| Formula | Symmetry | Case | Method | Remark | Result | expt. |
|---|---|---|---|---|---|---|
| Cs2RbGa9 intermetallic | I-4m2, no. 119 | - | HSE06@PBE | doubtful: the k-points may have missed a band edge, or a crossing of bands | calculated energy gap 0.4 eV | - |
| PbFCl-type LaOCl | - | substitutional N impurity at the O site (N_{O}), substitution level 1/8 | PBE | - | substitution energy E_sub 5.7 eV | - |
| ordered Hf0.5Zr0.5O2(010) slab | Pmmn, no. 59 | slab thickness = 8.9 Å | PBE0@PBE | - | EA 1.0 eV | - |
| ordered Ge0.5Si0.5O2 | Cc, no. 9 | neutral Si antisite on the Ge site (Si_{Ge}) (site 1 of 2), relative to the pure elements, supercell of 24 atoms | PBEsol | doubtful: it includes the strain energy of another functional's geometry | formation energy E_f -3.6 eV | - |
| Ta7Nb | Im-3m | Ti substituting for Ta (next to 8 Ta), 1 in 28 | PBE | - | lattice parameter a 6.631 angstrom; mean distance between the dopant and its 8 nearest neighbours 2.872 angstrom; change in cell volume per atom -0.242 % | - |
| ordered YSc0.5In0.5N2 | I4/mmm, no. 139 | - | PBE | - | formation energy per atom -1.2 eV atom⁻¹ | - |
| hexagonal MoP(11-20) slab | - | slab thickness = 11.2 Å | vdW-DF-C09 | - | electronic DOS in a window of about ±0.2 eV centered on the Fermi energy 0.729 states/eV per atom | - |
| awaruite (FeNi3) | - | - | PBEsol | - | V/N 11 Å³/atom | volume 11.14 Å³/atom (diffraction) |